Calculated properties

At the PW91 level, the rhombohedral B₂NP (11-20) surface (R3m) (slab thickness = 8.7 Å) (remark: doubtful: it includes the strain energy of another functional's geometry) shows an E_surf of 0.42 J/m^2. At the hybrid DFT (HSE06) level, monoclinic ordered Ge₀.₅Si₀.₅O₂ (C2) shows a calculated band-gap energy of 6.04 eV. According to DFT (PBE), zinc-blende FeN (F-43m) has an average volume per atom of 9.5 Å3/atom. In the lab, it shows a volume of 9.99 Å³/atom (diffraction). At the PET-MAD-S 1.6+D3(BJ) (machine-learned potential) level, a two-dimensional structure of trigonal ordered In₀.₅Ga₀.₅S (P3m1) (1-layer slab) shows an E_form of -0.71 eV/atom. At the DFT (r2SCAN) level, orthorhombic AlAs₂BIn₂Sb₂ (Amm2) shows an E_form of -0.02 eV/atom. According to DFT (PBEsol), neutral S_{W} in trigonal NbS₂Se₂W (P3m1) (simulation box of 24 atoms) has an electronic DOS in a window of about ±0.4 eV centered on the Fermi energy of 0.548 states/eV per atom. At the EAM (force field) level, trigonal FeNiPt (P3m1) (remark: without LO-TO splitting) shows a top zone-centre optical mode of 275 cm⁻¹. At the DFT (PBEsol) level, the monoclinic Al₂AsN (010) surface (Cm) (slab thickness = 3.6 Å) shows a CBM depth below vacuum of 3.31 eV. At the DFT (PBE) level, the rutile-type silica (001) surface (slab thickness = 8.1 Å) shows an E_surf of 2.45 J/m^2. When SiO2 (phase not stated) is measured, the mean surface energy is 0.307 J/m² (silica). At the DFT (r2SCAN) level, monoclinic Cl₂N₂TiZr (P2/m) (remark: doubtful: it includes the strain energy of another functional's geometry) shows an E_form of -1.95 eV/atom. At the SevenNet-0 (machine-learned potential) level, monoclinic CdMg₃O₅Zn (P2/m) shows a Hill shear modulus of 60.76 GPa, a Young's modulus (Voigt–Reuss–Hill average) of 160.8 GPa, a frequency of the highest optical mode at Γ in the computed cell of 580.9 cm⁻¹ and a ΔE_mix vs. R-3m Mg₃Zn₂O₅ and R-3m Mg₃Cd₂O₅ of 21.19 meV/atom. According to PW91, orthorhombic CoGePtSi (Pmn2₁) has an electronic DOS in a window of about ±0.2 eV centered on the Fermi energy of 0.231 states/eV per atom. At the DFT (LDA) level, a sheet of alpha-SnO (P4/nmm) (1 layer) shows a calculated min. direct gap of 3.020 eV. Experiment gives bulk SnO (P4/nmm) a smallest direct gap of 2.27 eV. At the CHGNet 0.3.0 (machine-learned potential) level, orthorhombic ordered In₀.₅Al₀.₅N (Pmn2₁) shows an average volume per atom of 13.1 Å3/atom. According to DFT (PBE), the 4H-germanium (0001) surface (hydrogen-terminated film, 6.6 Å thick) has a valence band maximum below the vacuum level of 4.65 eV. According to DFT (PBEsol), Co_{Ru} (8-fold site) in trigonal Hf₃Ru₂ (P-3) (site fraction 1/12) has an electronic DOS in a window of about ±0.4 eV centered on the Fermi energy of 0.875 states/eV per atom.